Simulation summary

## NbSnHf2O8 in #38
PBEsol results
remark: doubtful
N(E) within ~0.4 eV of EF: 0.225 states/eV per atom

## wurtzite InP in P63mc, -3% biaxial strain in the (11-20) plane, other dimensions held
PET-OMat-S+D3(BJ) (machine-learned potential) results
E_strain: 22.91 meV/atom
mean in-plane stress (negative in compression): -5.066 GPa

## PbCd5S2Se4 in Cm, +1.5% uniaxial strain along [010], other dimensions held
MACE-MPA-0 (machine-learned potential) results
E_strain: 1.108 meV/atom
uniaxial tensile stress (negative in compression): 0.778 GPa

## fcc Ir in Fm-3m
GFN1-xTB (tight binding) results
isotropic shear modulus μ (Hill approximation): 109.6 GPa
aggregate Young's modulus Y (VRH): 280.6 GPa
stiffness matrix element C11: 351.2 GPa
stiffness matrix element C12: 143.5 GPa
stiffness matrix element C44: 113.6 GPa
experiment: shear modulus = 209 GPa (polycrystal, 298 K), Young's modulus = 520 GPa (fcc), C11 = 580 GPa (fcc, 298 K), C12 = 242 GPa (single crystal, 300 K), C44 = 256 GPa (single crystal, 300 K)

## Sn8AuNi in #21
PBE results
volume: 24.9 Å³/atom

## ZnMg2O3 in #12, -2% biaxial strain parallel to (010)
PBEsol results
volume: 9.3 Å³/atom

## CrKCs2O3 in #198
PBE+U results
volume: 26.5 Å³/atom

## IrRuEuP2 in #154
PBE+U results
volume: 18.4 Å³/atom

## molybdenum monoarsenide in #109
PBEsol results
N(E) within ~0.2 eV of EF: 0.705 states/eV per atom
average electron speed at the Fermi level: 3.414 10⁵ m/s

## MoTi4N5 in #187
PET-OMat-S (machine-learned potential) results
bulk modulus K: 274 GPa

## AuAg3 in Cmmm
PBE results
volume: 17.8 Å³/atom

## ordered PbS0.5Se0.5 in #123, +2.4% biaxial strain parallel to (110)
LDA results
lattice strain Δd/d0 of the (110) planes: -0.403 %

## TiSiC2 in #156
PBE results
average electron effective mass: 2.66 m_e

## Ga2InSc3N6 in #8
MACE-MPA-0 (machine-learned potential) results
formation enthalpy: -0.94 eV/atom

## ordered In0.8Al0.2As0.6Sb0.4 in #8
PBEsol results
volume: 29.4 Å³/atom

## Cu2Ca3O4Cl2 in #139
r2SCAN results
volume: 14.4 Å³/atom